First-principles data

GGA-PBE run on ordered Sn0.5Si0.5O2 in F-43m, No. 216 (remark: without LO-TO splitting) finished: highest optical phonon frequency at Γ = 1037 cm-1
HSE06+D3(BJ) run on B1 aluminum nitride finished: theoretical lowest direct band-gap energy E_dir = 7.221 eV; vs experimental value: AlN (F-43m): smallest direct gap 5.93 eV (film, spectroscopic ellipsometry)